orthorhombic HgO: theory against experiment

Band gap. Calculations give 2.45 eV with DD-r2SCANH, 1.06 eV with LDA, 2.67 eV with GW (G0W0 from r2SCAN), 1.09 eV with PBEsol, 1.12 eV with PBE, 1.34 eV with mBEEF, 2.42 eV with HSE06, 2.75 eV with B3PW91, 1.62 eV with r2SCAN, 2.09 eV with GW (G0W0 from PBE), 1.39 eV with r2SCAN+D4, 2.17 eV with HSE06@PBE, 1.50 eV with r2SCAN+rVV10 and 2.83 eV with PBE0. Experiment gives 2.2 eV, 2.15 eV (300 K) and 1.9 eV (montroydite).

Cohesive energy. Calculations give 2.05 eV/atom with r2SCAN, 2.07 eV/atom with AFQMC on cohesion (with the RPA's size correction) and 2.24 eV/atom with r2SCAN+rVV10. In the lab it is 401.32 kJ/mol, or 2.0797 eV per atom (298 K) and 400 kJ/mol, or 2.07 eV per atom (heats of formation).

Formation energy. Calculations give -0.462 eV/atom with MACE-MPA-0+D3(BJ) (machine-learned potential), -0.477 eV/atom with r2SCAN+U, -0.387 eV/atom with rev-vdW-DF2, -0.411 eV/atom with rVV10, -0.403 eV/atom with r2SCAN, -0.275 eV/atom with revPBE+D3(BJ), -0.377 eV/atom with r2SCANh, -0.701 eV/atom with LDA, -0.448 eV/atom with r2SCAN+rVV10, -0.362 eV/atom with PBEsol, -0.407 eV/atom with RPA@r2SCAN, -0.333 eV/atom with PBE+D3(BJ), -0.434 eV/atom with r2SCAN+D4 and -0.327 eV/atom with PBE+D4. Experiment gives -90.83 kJ/mol, or -0.4707 eV/atom (formation enthalpy, montroydite (red, orthorhombic), 298.15 K).

Density. Calculations give 10.77 g/cm³ with r2SCANh, 11.23 g/cm³ with r2SCAN+rVV10, 10.94 g/cm³ with PBEsol, 11.08 g/cm³ with r2SCAN+D3(BJ), 10.74 g/cm³ with r2SCAN, 10.74 g/cm³ with r2SCAN+U, 10.99 g/cm³ with r2SCAN+D4, 10.62 g/cm³ with PBE+D3(BJ), 10.61 g/cm³ with rev-vdW-DF2, 10.54 g/cm³ with rVV10 and 10.44 g/cm³ with HSE06+D3. Measurements give 11.14 g/cm³ (293 K, red form) and 11.1 g/cm³ (montroydite).

Volume. Calculations give 16.15 Å³/atom with PET-MAD-S 1.6+D3(BJ) (machine-learned potential), 16.44 Å³/atom with PBEsol, 18.28 Å³/atom with BEEF-vdW, 16.66 Å³/atom with rev-vdW-DF2, 16.94 Å³/atom with PBE+D3(BJ), 14.29 Å³/atom with LDA, 17.07 Å³/atom with rVV10, 15.36 Å³/atom with PET-OMAD-S+D3(BJ) (machine-learned potential), 16.93 Å³/atom with PET-OMat-S+D3(BJ) (machine-learned potential), 16.74 Å³/atom with r2SCAN, 16.99 Å³/atom with revPBE+D3(BJ), 17.6 Å³/atom with PBE+D3, 17.22 Å³/atom with HSE06+D3 and 16.93 Å³/atom with MACE-MPA-0+D3(BJ) (machine-learned potential). Measurements give 16.07 Å³/atom (diffraction).

Static dielectric constant. Calculations give 10.8 with r2SCAN and r2SCAN+rVV10, 10.8 with r2SCAN+rVV10, 9.9 with r2SCAN, 10 with r2SCAN+D4, 8.9 with r2SCANh, 11.73 with PBE+D3(BJ) and 10.7 with PBEsol. In the lab it is 9.4 (298 K, yellow form, at 100 kHz) and 12.6 (298 K, red form, at 100 kHz).